DFT results

Al2B2N3As (space group Pmm2, no. 25) was studied in rVV10, where its lattice constant a equals 3.038 Å, its lattice constant b equals 7.085 Å, its lattice constant c equals 5.334 Å, its density equals 2.784 g/cm³, its mean distance to the nearest neighbour equals 1.698 Å and its shortest distance from As to its first shell of neighbours equals 1.924 Å.
Within DFT (PBEsol), NiPtFeMn (space group Pmmm, no. 47) (ε_biax = -0.8% in the (001) plane) is found to have a lattice constant a of 3.610 Å, a lattice constant b of 3.632 Å, a lattice constant c of 3.709 Å, a density of 12.45 g/cm³, a mean distance to the nearest neighbour of 2.560 Å and a shortest distance from Pt to its first shell of neighbours of 2.560 Å.
Within DFT (PBEsol), TlYBr4 (space group Cmmm, no. 65) (+1.5% uniaxial strain parallel to [001]) is found to have a lattice constant a of 10.16 Å, a lattice constant b of 10.41 Å, a lattice constant c of 4.288 Å, a density of 4.490 g/cm³, a mean distance to the nearest neighbour of 2.835 Å and a shortest distance from Br to its first shell of neighbours of 2.717 Å.
Measurements on unstrained BiSe (P-3m1) find a = 5.99 Å (298 K). Measurements on unstrained BiSe (hexagonal, P-3m1) find a density of 8.4 g/cm³. nevskite (bismuth monoselenide) (space group P-3m1, no. 164) (ε_biax = -0.8% in the (0001) plane) was studied in PBE+D3(BJ), where its lattice constant a equals 4.184 Å, its lattice constant c equals 22.82 Å, its density equals 8.294 g/cm³, its mean distance to the nearest neighbour equals 2.926 Å, its shortest distance from Se to its first shell of neighbours equals 2.863 Å and its longest distance from Se to its first shell of neighbours equals 3.079 Å.
Mo3NbC2N2 (space group P3m1, no. 156) (+1.6% uniaxial strain parallel to [11-20]) was studied in DFT (PBEsol), where its lattice constant a equals 2.893 Å, its lattice constant c equals 11.33 Å, its density equals 8.669 g/cm³, its mean distance to the nearest neighbour equals 2.168 Å, its shortest distance from C to its first shell of neighbours equals 2.145 Å and its longest distance from C to its first shell of neighbours equals 2.242 Å.
Within DFT (PBE), TiSnPb2O6 (space group R3m, no. 160) is found to have a lattice constant a of 5.742 Å, a lattice constant c of 14.20 Å, a density of 8.316 g/cm³ and a mean distance to the nearest neighbour of 2.088 Å.
Within r2SCAN meta-GGA, ordered Si2.5Ge0.5C2 (space group I-4m2, no. 119) (+1.5% uniaxial strain parallel to [001]) is found to have a lattice constant a of 3.172 Å, a lattice constant c of 23.88 Å, a density of 3.609 g/cm³, a mean distance to the nearest neighbour of 1.948 Å, a shortest distance from Ge to its first shell of neighbours of 2.324 Å and a longest distance from Ge to its first shell of neighbours of 2.324 Å.
ZnCd2SeTe2 (space group Imm2, no. 44) (ε_biax = +1% in the (100) plane) was studied in r2SCAN meta-GGA, where its lattice constant a equals 4.372 Å, its lattice constant b equals 4.489 Å, its lattice constant c equals 19.02 Å, its density equals 5.556 g/cm³, its mean distance to the nearest neighbour equals 2.680 Å and its shortest distance from Se to its first shell of neighbours equals 2.538 Å.
Within DFT (PBE), ordered Sc0.5In0.5N (space group C2/m, no. 12) (+1.2% uniaxial strain parallel to [001]) is found to have a lattice constant a of 10.79 Å, a lattice constant b of 3.259 Å, a lattice constant c of 5.707 Å, a density of 6.293 g/cm³, a mean distance to the nearest neighbour of 2.280 Å and a shortest distance from Sc to its first shell of neighbours of 2.249 Å.
Within DFT (PBEsol), V3ZrO8 (space group C2/m, no. 12) (-3% uniaxial strain parallel to [010]) is found to have a lattice constant a of 9.237 Å, a lattice constant b of 5.738 Å, a lattice constant c of 4.670 Å, a density of 4.993 g/cm³, a mean distance to the nearest neighbour of 1.912 Å and a shortest distance from Zr to its first shell of neighbours of 2.056 Å.
TaInN2O (space group C2/m, no. 12) (at a pressure of 12 GPa) was studied in DFT (PBEsol), where its lattice constant a equals 7.605 Å, its lattice constant b equals 7.716 Å, its lattice constant c equals 5.310 Å, its density equals 9.822 g/cm³, its mean distance to the nearest neighbour equals 2.029 Å and its shortest distance from Ta to its first shell of neighbours equals 1.999 Å.
When unstrained BiMnNa (P4/nmm) is measured, a = 4.527, c = 7.672 Å (powder, 16 K, neutron diffraction). Within r2SCAN meta-GGA, BiMnNa (space group P4/nmm, no. 129) (ε_biax = +1.5% in the (110) plane) is found to have a lattice constant a of 4.551 Å, a lattice constant c of 7.746 Å, a density of 5.940 g/cm³, a mean distance to the nearest neighbour of 3.012 Å and a strain normal to the (110) plane of -0.926 %.
Measurements on unstrained Fe2PO5 (α, Pnma) find a density of 4.039 g/cm³ (single crystal). Measurements on unstrained Fe2PO5 (I41/amd) find a = 5.342, c = 12.485 Å (17 K, diffraction). Within r2SCAN meta-GGA, beta-Fe2PO5 (space group I41/amd) (+0.5% uniaxial strain along [110]) is found to have a lattice constant a of 5.349 Å, a lattice constant c of 12.47 Å, a density of 4.146 g/cm³, a mean distance to the nearest neighbour of 1.726 Å, a shortest distance from Fe to its first shell of neighbours of 2.054 Å and a longest distance from Fe to its first shell of neighbours of 2.070 Å.
Within DFT (PBE), ordered Zr0.25Hf0.25Ti0.5O2 (space group P-1, no. 2) (ε_biax = -1% in the (001) plane) is found to have a lattice constant a of 4.734 Å, a lattice constant b of 5.605 Å, a lattice constant c of 5.704 Å, a density of 5.882 g/cm³, a mean distance to the nearest neighbour of 1.983 Å and a shortest distance from Ti to its first shell of neighbours of 1.944 Å.
Measurements on TaC (Fm-3m) find a = 4.45 Å and a density of 14.5 g/cm³ (cubic, 293 K). Within DFT (PBE), rock-salt TaC (space group Fm-3m) is found to have a lattice constant a of 4.476 Å, a density of 14.29 g/cm³ and a mean distance to the nearest neighbour of 2.238 Å.
ordered Mg0.5Cd0.5SnO3 (space group R3, no. 146) was studied in r2SCAN meta-GGA, where its lattice constant a equals 5.394 Å, its lattice constant c equals 14.43 Å, its density equals 6.442 g/cm³, its mean distance to the nearest neighbour equals 2.068 Å, its shortest distance from O to its first shell of neighbours equals 2.042 Å and its longest distance from O to its first shell of neighbours equals 2.210 Å.
ordered Cd0.5Zn0.5In2O4 (space group F-43m, no. 216) was studied in DFT (PBEsol), where its lattice constant a equals 9.050 Å, its density equals 6.856 g/cm³, its mean distance to the nearest neighbour equals 2.122 Å, its shortest distance from Zn to its first shell of neighbours equals 2.059 Å and its longest distance from Zn to its first shell of neighbours equals 2.059 Å.
Measurements on CdAs (Pbca) find a = 5.993, b = 7.819, c = 8.011 Å (powder, X-ray diffraction, on the paper's own axes). Measurements on unstrained CdAs (orthorhombic, Pbca) find a density of 6.63 g/cm³. Within DFT (PBEsol), CdAs (space group Pbca, no. 61) (ε_biax = +1.6% in the (001) plane) is found to have a lattice constant a of 6.056 Å, a lattice constant b of 7.944 Å, a lattice constant c of 7.904 Å, a density of 6.544 g/cm³, a mean distance to the nearest neighbour of 2.556 Å and a shortest distance from Cd to its first shell of neighbours of 2.647 Å.
ordered Fe2As0.5P0.5 (space group P4mm, no. 99) (ε_biax = +1.2% in the (001) plane) was studied in DFT (PBEsol), where its lattice constant a equals 3.533 Å, its lattice constant c equals 5.632 Å, its density equals 7.779 g/cm³, its mean distance to the nearest neighbour equals 2.251 Å, its shortest distance from Fe to its first shell of neighbours equals 2.227 Å and its longest distance from Fe to its first shell of neighbours equals 2.701 Å.
In the lab, ScGa3 (Pm-3m) shows a = 4.092 Å (cubic AuCu3-type, powder X-ray diffraction). Within r2SCAN meta-GGA, L12 ScGa3 (space group Pm-3m) is found to have a lattice constant a of 4.083 Å, a density of 6.199 g/cm³ and a mean distance to the nearest neighbour of 2.887 Å.
Within r2SCAN meta-GGA, ZrSnSe4 (space group I-4, no. 82) (ε_biax = +2% in the (001) plane) is found to have a lattice constant a of 6.142 Å, a lattice constant c of 10.66 Å, a density of 4.342 g/cm³, a mean distance to the nearest neighbour of 2.547 Å, a shortest distance from Se to its first shell of neighbours of 2.546 Å and a longest distance from Se to its first shell of neighbours of 2.551 Å.
SnGaB2 (space group R-3m, no. 166) (at a pressure of 7.5 GPa) was studied in r2SCAN meta-GGA, where its lattice constant a equals 3.346 Å, its lattice constant c equals 15.78 Å, its density equals 6.839 g/cm³ and its mean distance to the nearest neighbour equals 2.299 Å.
Within DFT (PBEsol), Ni2PdPtGe4 (space group Pm, no. 6) (-2.4% uniaxial strain parallel to [010]) is found to have a lattice constant a of 5.586 Å, a lattice constant b of 3.481 Å, a lattice constant c of 6.004 Å, a density of 10.09 g/cm³, a mean distance to the nearest neighbour of 2.408 Å and a shortest distance from Pt to its first shell of neighbours of 2.408 Å.
Bi4MnRuBa2 (space group I-4m2, no. 119) was studied in DFT (PBE) (remark: doubtful), where its lattice constant a equals 4.604 Å, its lattice constant c equals 23.55 Å, its density equals 8.424 g/cm³, its mean distance to the nearest neighbour equals 3.063 Å, its shortest distance from Bi to its first shell of neighbours equals 2.692 Å and its longest distance from Bi to its first shell of neighbours equals 3.256 Å.
Within DFT (PBEsol), ordered Ba0.75Sr0.25Si2 (space group Cmmm, no. 65) is found to have a lattice constant a of 8.329 Å, a lattice constant b of 9.813 Å, a lattice constant c of 7.025 Å, a density of 4.189 g/cm³, a mean distance to the nearest neighbour of 2.703 Å and a shortest distance from Sr to its first shell of neighbours of 3.348 Å.
Within DFT (PBEsol), CdPbTe2 (space group R-3m, no. 166) is found to have a lattice constant a of 4.393 Å, a lattice constant c of 21.43 Å, a density of 7.995 g/cm³, a mean distance to the nearest neighbour of 3.058 Å, a shortest distance from Te to its first shell of neighbours of 3.011 Å and a longest distance from Te to its first shell of neighbours of 3.199 Å.
Within PBE+D3(BJ), HfPtSe3Te (space group P3m1) (-2% biaxial strain in the (0001) plane) is found to have a lattice constant a of 3.716 Å, a lattice constant c of 11.60 Å, a density of 8.839 g/cm³, a mean distance to the nearest neighbour of 2.617 Å, a shortest distance from Te to its first shell of neighbours of 2.620 Å and a longest distance from Te to its first shell of neighbours of 2.620 Å.
Within DFT (PBEsol), Mg2TiSiO6 (space group R3) is found to have a lattice constant a of 4.922 Å, a lattice constant c of 13.56 Å, a density of 3.861 g/cm³, a mean distance to the nearest neighbour of 1.858 Å, a shortest distance from Ti to its first shell of neighbours of 1.886 Å and a longest distance from Ti to its first shell of neighbours of 2.047 Å.
Measurements on unstrained BaMnO3 (P63cm) find a = 9.847, c = 4.808 Å (diffraction). Measurements on unstrained BaMnO3 (β, hexagonal, P63/mmc) find a density of 6.11 g/cm³ (X-ray density). Within DFT (PBEsol), low-temperature 2H-barium manganese trioxide (+0.5% uniaxial strain parallel to [0001]) is found to have a lattice constant a of 9.830 Å, a lattice constant c of 4.917 Å, a density of 5.819 g/cm³, a mean distance to the nearest neighbour of 2.072 Å, a shortest distance from Ba to its first shell of neighbours of 2.773 Å and a longest distance from Ba to its first shell of neighbours of 2.873 Å.
ordered Mg0.5Cd2.5As2 (space group P-42m, no. 111) was studied in DFT (PBE), where its lattice constant a equals 6.417 Å, its lattice constant c equals 6.432 Å, its density equals 5.555 g/cm³ and its mean distance to the nearest neighbour equals 2.759 Å.
ordered Al0.5Ga0.5P (space group P-4m2, no. 115) was studied in DFT (PBE), where its lattice constant a equals 3.896 Å, its lattice constant c equals 5.499 Å, its density equals 3.156 g/cm³ and its mean distance to the nearest neighbour equals 2.382 Å.
Ta2HfSrO8 (space group Cm, no. 8) (ε_biax = +1.5% in the (001) plane) was studied in DFT (PBEsol), where its lattice constant a equals 15.30 Å, its lattice constant b equals 3.923 Å, its lattice constant c equals 5.617 Å, its density equals 7.517 g/cm³, its mean distance to the nearest neighbour equals 1.976 Å and its shortest distance from O to its first shell of neighbours equals 1.824 Å.